Na2CdPbO4 (P2/m) by r²SCAN => lattice constant a 5.772 Å, lattice constant b 3.339 Å, lattice constant c 5.788 Å, density 6.773 g/cm³, mean distance to the nearest neighbour 2.269 Å, β of the conventional cell 109.2 °
CaMn2Sb2 (P-3m1) by r²SCAN (remark: not the ground state; doubtful: it relaxed to a cell whose proportions differ from the given one's by over 8%) => magnetic moment 2.0 μB per atom
Al6N5Sb (R3) by GGA-PBEsol => hole mass (harmonic mean over directions) 0.916 m_e, shear modulus (Hill average) 72.41 GPa, Young's modulus (Hill average) 186.0 GPa, elastic constant C11 245.3 GPa, elastic constant C12 97.62 GPa
PtHfMoS6 (P3m1) by HSE => density of states within about 0.2 eV of the Fermi level 0.095 states/eV per atom
CaZn2S3 (C2/m) by GGA-PBEsol => formation energy -1.1 eV per atom
Mn5Pt (P-62m) by GGA-PBEsol => bulk modulus 312 GPa
SiSn (F-43m), +1.5% biaxial strain in the (111) plane by HSE => theoretical smallest direct gap 1.100 eV, hole mass (harmonic mean over directions) 0.123 m_e, energy relative to the unstrained cell 5.572 meV/atom, mean in-plane stress, positive in tension 2.188 GPa
ordered ScTa0.5Nb0.5N2O (Pm) by GGA-PBEsol => bulk modulus 193 GPa
anticotunnite Li2O by PBEsol+D3(BJ) => theoretical band gap 5.7 eV; vs expt.: Li2O (Fm-3m): band gap 8.0 eV (single crystal)
Nb5MnIr4 (P4/mmm) by GGA-PBEsol (remark: doubtful: the cell is unstable against strain in DFT) => elastic constant C11 424.1 GPa, elastic constant C12 146.7 GPa, elastic constant C13 221.5 GPa, elastic constant C33 410.5 GPa, elastic constant C44 -117.5 GPa
YTe (P-6m2) by SCAN => formation energy -1.4 eV per atom
FeSnPb (Ima2), on the lattice of RuSnPb by HSE => magnetic moment 0.9 μB per atom
PdNi2 (P-3m1) by GGA-PBEsol => mean Fermi velocity 2.548 10⁵ m/s, spin polarisation near the Fermi level -77.37 %, largest spin moment on one atom 0.736 μB, orbital moment of the most magnetic element 0.064 μB
Sr2RuS4 (I4/mmm), at 4 GPa by r²SCAN => volume 22 Å³ per atom
PdCuSb4 (P4/mmm) by SevenNet-l3i5 (machine-learned potential) => formation energy -0.1 eV per atom
CsHgNO3Cl2 (P63/mmc), +1% biaxial strain in the (10-10) plane by HSE => volume 24 Å³ per atom
CeCo3B2 (P6/mmm), +3% biaxial strain in the (0001) plane by LAK => density of states within about 0.2 eV of the Fermi level 0.626 states/eV per atom
Ta5Cu (P4/mmm) by GGA-PBEsol => density of states within about 0.2 eV of the Fermi level 1.030 states/eV per atom
B2S2O9 (C2), +1% biaxial strain in the (001) plane by rev-vdW-DF2 => theoretical smallest direct gap 6.800 eV
NbW2MoS8 (P3m1), -1.2% uniaxial strain along [1-100] by rev-vdW-DF2 => density of states within about 0.4 eV of the Fermi level 0.202 states/eV per atom
Ni3Co3Ga2 (Pmmm) by TASK => magnetic moment 0.7 μB per atom
Bi2TeO6 (Aea2), -0.75% biaxial strain in the (001) plane by GGA-PBEsol => energy relative to the unstrained cell 1.264 meV/atom, mean in-plane stress, positive in tension -1.648 GPa
Pd3PtCu4 (P4/mmm), P4/mmm order with 50% unlike pairs by MACE-MPA-0 (machine-learned potential) => volume 14 Å³ per atom
CaPb2S3 (P-3m1) by GGA-PBEsol => hole mass (harmonic mean over directions) 0.238 m_e, shear modulus (Hill average) 33.79 GPa, Young's modulus (Hill average) 85.49 GPa, elastic constant C11 100.9 GPa, elastic constant C12 32.51 GPa
Ir3Co4Rh (P4mm) by optPBE-vdW => magnetic moment 0.8 μB per atom
NbPd2Au (R-3m), on the lattice of VPd2Au by GGA-PBEsol => elastic constant C13 186.2 GPa, elastic constant C33 461.8 GPa, elastic constant C44 74.74 GPa, Poisson's ratio (Hill average) 0.380, longitudinal speed of sound in a polycrystal 5.066 km/s, transverse speed of sound in a polycrystal 2.233 km/s
WIr7 (Fm-3m) by GGA-PBEsol => density of states within about 0.2 eV of the Fermi level 0.638 states/eV per atom
SrLuF5 (C2/c) by PET-MAD-S 1.6 (machine-learned potential) => formation energy -4.4 eV per atom
Na5CuN2 (I4/mmm), at 6 GPa by vdW-DF3-opt1 => density of states within about 0.2 eV of the Fermi level 0.340 states/eV per atom
Hf3Ti3CoSeS (P-6) by r2SCAN+rVV10 => volume 16 Å³ per atom
YAg (Cmcm) by HSE12s => bulk modulus 61 GPa; vs expt.: YAg (Pm-3m): bulk modulus 70.1 GPa (single crystal, from measured single-crystal elastic constants)
Au6Al (R-3), at 5 GPa by r²SCAN => volume 17 Å³ per atom